{"formula": "Pb₂Se₄SnZn", "sg": "P2/m", "xc": "r2SCAN", "remark": "without LO-TO splitting", "maximum zone-center phonon frequency (no LO-TO splitting) [1/cm]": 160}
{"formula": "HgN₆", "sg": "C2", "case": "cell parameters taken from ZnN₆", "xc": "PET-OMat-S (machine-learned potential)", "remark": "without LO-TO splitting", "maximum zone-center phonon frequency (no LO-TO splitting) [1/cm]": 2229}
{"formula": "Sn3Zn2SeSTe3", "sg": "Cm", "xc": "PET-MAD-S 1.6 (machine-learned potential)", "remark": "without LO-TO splitting", "maximum zone-center phonon frequency (no LO-TO splitting) [1/cm]": 335}
{"formula": "MoV₆", "sg": "R-3", "case": "under biaxial strain of -1.5% in the (0001) plane", "xc": "PBEsol", "remark": "without LO-TO splitting", "maximum zone-center phonon frequency (no LO-TO splitting) [1/cm]": 265}
{"formula": "IMnO₂Sb", "sg": "P2₁/m", "case": "cell parameters taken from CdSbO₂I", "xc": "PBEsol", "remark": "without LO-TO splitting", "maximum zone-center phonon frequency (no LO-TO splitting) [1/cm]": 495}
{"formula": "Cu₂HfRh₄Zr₅", "sg": "I4mm", "xc": "PBEsol", "remark": "without LO-TO splitting", "maximum zone-center phonon frequency (no LO-TO splitting) [1/cm]": 214}
{"formula": "LaAuS2", "sg": "P21/m", "case": "+1.2% uniaxial strain along [100]", "xc": "PBEsol", "remark": "without LO-TO splitting", "maximum zone-center phonon frequency (no LO-TO splitting) [1/cm]": 389}
{"formula": "Cs₂GeP₂", "sg": "Ibam", "case": "(100)-plane biaxial strain: -3.6%, cell clamped out of plane", "xc": "r2SCAN", "remark": "without LO-TO splitting", "maximum zone-center phonon frequency (no LO-TO splitting) [1/cm]": 379}
{"formula": "As₄BeGe₂Zn", "sg": "I-42m", "xc": "PET-OMAD-S (machine-learned potential)", "remark": "without LO-TO splitting", "maximum zone-center phonon frequency (no LO-TO splitting) [1/cm]": 532}
{"formula": "alpha-B", "sg": "R-3m", "xc": "r2SCAN", "remark": "without LO-TO splitting", "maximum zone-center phonon frequency (no LO-TO splitting) [1/cm]": 1191}
{"formula": "OZn", "case": "under biaxial strain of -1% in the (10-10) plane", "xc": "Tersoff (force field)", "remark": "without LO-TO splitting", "maximum zone-center phonon frequency (no LO-TO splitting) [1/cm]": 697, "experiment": "unstrained OZn (P63mc): highest zone-centre phonon 551.7 cm⁻¹ (single crystal, 10 K, inelastic neutron scattering)"}
{"formula": "GeI₃Tl", "sg": "R-3", "case": "cell parameters taken from TlSnI₃", "xc": "HISS", "remark": "without LO-TO splitting", "maximum zone-center phonon frequency (no LO-TO splitting) [1/cm]": 181}
{"formula": "Al₄NiPtRh₂", "sg": "R-3m", "case": "shear strain of +3% between the [1-100] and [0001] directions", "xc": "r2SCAN", "remark": "without LO-TO splitting", "maximum zone-center phonon frequency (no LO-TO splitting) [1/cm]": 344}
{"formula": "Mg2Mn2S3Se", "sg": "R3m", "xc": "PBEsol", "remark": "not the ground state; without LO-TO splitting", "maximum zone-center phonon frequency (no LO-TO splitting) [1/cm]": 372}
{"formula": "Ge₄HfTi", "sg": "Amm2", "case": "under biaxial strain of -2.4% in the (001) plane", "xc": "PET-OMat-S (machine-learned potential)", "remark": "without LO-TO splitting", "maximum zone-center phonon frequency (no LO-TO splitting) [1/cm]": 268}
{"formula": "CaO", "case": "under biaxial strain of -1.6% in the (111) plane", "xc": "PBEsol", "remark": "without LO-TO splitting", "maximum zone-center phonon frequency (no LO-TO splitting) [1/cm]": 291, "experiment": "unstrained CaO (Fm-3m): highest zone-centre phonon 311 cm⁻¹"}
{"formula": "BrF₂Na", "sg": "P6₃/mmc", "case": "under 4 GPa pressure", "xc": "HSE06", "remark": "without LO-TO splitting", "maximum zone-center phonon frequency (no LO-TO splitting) [1/cm]": 560}
{"formula": "SrZn₅", "sg": "F-43m", "xc": "PBEsol", "remark": "without LO-TO splitting", "maximum zone-center phonon frequency (no LO-TO splitting) [1/cm]": 207}
{"formula": "Ag₂Se₄SiZn", "sg": "I-42m", "case": "cell parameters taken from Ag₂ZnSiS₄", "xc": "PBEsol", "remark": "without LO-TO splitting", "maximum zone-center phonon frequency (no LO-TO splitting) [1/cm]": 476}
{"formula": "As₂BaCuMg", "sg": "I-4m2", "xc": "HSE06", "remark": "doubtful: it relaxed to a cell whose proportions differ from the given one's by over 8%; without LO-TO splitting", "maximum zone-center phonon frequency (no LO-TO splitting) [1/cm]": 291}
{"formula": "PtAu2Zn3", "sg": "P4/mmm", "xc": "HISS", "remark": "without LO-TO splitting", "maximum zone-center phonon frequency (no LO-TO splitting) [1/cm]": 193}
{"formula": "orthorhombic BaSi₂", "sg": "Pnma", "case": "uniaxial strain ε = +1.5% along [001]", "xc": "PBEsol", "remark": "without LO-TO splitting", "maximum zone-center phonon frequency (no LO-TO splitting) [1/cm]": 485, "experiment": "BaSi2 (orthorhombic, Pnma): highest zone-centre phonon 486 cm⁻¹ (film, Raman microscopy)"}
{"formula": "CoGaNi₂", "sg": "P4/mmm", "case": "uniaxial strain ε = -3% along [001]", "xc": "PBEsol", "remark": "without LO-TO splitting", "maximum zone-center phonon frequency (no LO-TO splitting) [1/cm]": 287}
{"formula": "Ru3AgCu2", "sg": "P4/mmm", "xc": "HSE06", "remark": "without LO-TO splitting", "maximum zone-center phonon frequency (no LO-TO splitting) [1/cm]": 244}